First-principles data

SCAN gives the neutral Mg vacancy (V_Mg) in ordered Mg0.5Zn0.5O (P63mc) (32-atom supercell, elemental reference states) (remark: doubtful: it includes the strain energy of another functional's geometry) a formation energy E_f of 8.68 eV.

GGA-PBEsol predicts that BaMgAgGa (11-20) (R3m) (d_slab = 4.7 Å) has a density of states within about 0.2 eV of the Fermi energy of 0.773 states/eV per atom.

SG4 predicts that neutral H in an interstitial position (H_i) in Ag5Cu6Al (Cm) (periodic cell with 36 atoms) has a density of states within about 0.4 eV of the Fermi energy of 0.274 states/eV per atom.

DFT-LDA predicts that ScPt4Au (F-43m) has a calculated bandgap of 0.00 eV.

r2SCAN meta-GGA predicts that Ta4Nb3VW4Mo4 (Amm2) has a density of states within about 0.4 eV of the Fermi energy of 0.728 states/eV per atom and a ΔH_mix relative to TaNbWMo (Cmmm) and TaVWMo (Cmmm) of 7.254 meV atom⁻¹.

BEEF-vdW predicts that InMnF3 (1 0 0) (Ama2) (d_slab = 6.1 Å) (remark: not the ground state) has a maximum site-projected spin moment of 4.535 μB.

GGA-PBEsol predicts that As substituting for P (site 3 of 3) in In7NP6 (Cm) (1 in 12) has an energy of substitution of 0.07 eV.

GGA-PBEsol gives Nb4Co4Si3Ge (P-43m) (remark: doubtful) a direction-averaged optical dielectric constant of 22.71 and a long-wavelength refractive index n_∞ averaged over polarisation directions of 4.766.

In experiments on undoped CsCdCl3 (P63/mmc), the optical gap is 4.75 eV (optical absorption). r2SCAN meta-GGA gives Pb incorporated on the Cd sublattice (Pb_Cd) in cubic perovskite cesium cadmium chloride (1 out of 8) a calculated maximum bandgap in the neighbourhood of the Fermi energy of 3.101 eV and a calculated energy gap between occupied and unoccupied states of 3.101 eV.

MS1 gives Cd substituting for Zr in ZrGeO4 (I41/a) (1 in 4) a M_tot per cell of 2 μB and a maximum site-projected spin moment of 0.277 μB.

r²SCAN+SOC predicts that Re incorporated on the Mo sublattice (Re_Mo) in Ti3MoSi4 (Pmmm) (1 out of 4) has a density of states within about 0.4 eV of the Fermi energy of 0.577 states/eV per atom.

HSE06 hybrid DFT gives the (110) surface of Na2Tl3Br5 (C2/m) (8.4 Å film) an average nearest-neighbour interatomic distance of 2.918 angstrom, a slab thickness d between the centres of the outermost atoms of 7.733 angstrom and a shortest nearest-neighbor distance of 2.708 angstrom.

r²SCAN+D3(BJ)-ATM gives Cd incorporated on the Sb sublattice (Cd_Sb) in a sheet of Cu2Sb2S5 (1 out of 8) (remark: doubtful: the cells may differ in a second way, such as a distortion that only some of them made, so their differences needn't come from the stated change) a density of states within about 0.4 eV of the Fermi energy of 0.507 states/eV per atom.

HISS predicts that RbSnTe2S (P-1) (remark: doubtful) has a harmonic mean of the directional hole effective masses of 0.469 m₀.

HSE06 hybrid DFT gives InGaSSe (1 0 0) (Pmn21) (d_slab = 7.8 Å) a CBM depth below vacuum of 4.38 eV.

HSE06 hybrid DFT gives Cu2Ge3O8 (C2/m) (remark: not the ground state) a magnetization M of 0.15 μB per atom.

HSE06 hybrid DFT gives GdLuO3 (0 0 1) (Pnma) (d_slab = 5.6 Å) a magnetization M of 1.40 μB per atom.

r2SCAN meta-GGA predicts that Lu incorporated on the Sc sublattice (Lu_Sc) (site 1 of 3) in Sc5IrZn4 (P4/mmm) (1 out of 20) has a density of states within about 0.4 eV of the Fermi energy of 0.637 states/eV per atom.

PET-OMAD-S (machine-learned potential) predicts that As incorporated on the Te sublattice (As_Te) (site 1 of 2) in LaYCu2O2Te2 (P4mm) (1 out of 8) has an energy of substitution of 0.48 eV.

r2SCAN meta-GGA predicts that Sn incorporated on the P sublattice (Sn_P) in magnesium germanium phosphide (MgGeP2) (I-42d) (1 out of 16) has a M_tot per cell of 1 μB and a maximum site-projected spin moment of 0.230 μB.

rev-vdW-DF2 predicts that the neutral Mg vacancy (V_Mg) in Mg2Ni3Si (R-3m) (24-atom supercell, elemental reference states) (remark: doubtful: it includes the strain energy of another functional's geometry) has a formation energy E_f of 2.00 eV.

GGA-PBEsol gives the (010) surface of Mg2Zn2Se3Te (Cm) (8.3 Å film) an IP of 5.84 eV.

GGA-PBEsol predicts that the (11-20) surface of SrRhZnIn (R3m) (8.8 Å film) has an E_vac − E_F of 3.53 eV.

r²SCAN-L gives a neutral Sb-on-P antisite (Sb_P) in In6P2As3Sb (P2/m) (24-atom supercell, elemental reference states) (remark: doubtful: it includes the strain energy of another functional's geometry) a formation energy E_f of 0.16 eV.

HSE06 hybrid DFT predicts that Bi4V2O11 (P-1) has an a-axis length of 5.744 angstrom, a length of lattice vector b of 5.752 angstrom and a c of 8.256 angstrom.

GGA-PBEsol gives Ga3AlP2Sb2 (R3m) a Debye temperature Θ_D from the average sound velocity of 318.4 K.

GGA-PBEsol predicts that Ti3MoCo2Cu2 (P4mm) has a density of states within about 0.4 eV of the Fermi energy of 0.774 states/eV per atom.

GGA-PBEsol gives the (10-10) surface of WTi2O6 (P-31m) (12.9 Å film) (remark: doubtful: the cell isn't fully relaxed) a magnetization M of 0.10 μB per atom.

HSE12s predicts that Ni4Cu3Al (1 0 0) (I4/mmm) (d_slab = 5.4 Å) has an E_vac − E_F of 4.65 eV.

r²SCAN+D3(BJ) predicts that ordered WS1.4Se0.6 (Cm) has a mean atomic volume of 18.8 Å³/atom.

r2SCAN meta-GGA predicts that Y incorporated on the Sr sublattice (Y_Sr) in SrAuIn2Ge (I4mm) (1 out of 5) has a density of states within about 0.4 eV of the Fermi energy of 0.289 states/eV per atom.

HSE06 hybrid DFT gives a neutral Y vacancy (next to 3 As, 2 P and 1 S) in Y8As4P3S (R-3m) (32-atom cell) a density of states within about 0.4 eV of the Fermi energy of 0.169 states/eV per atom.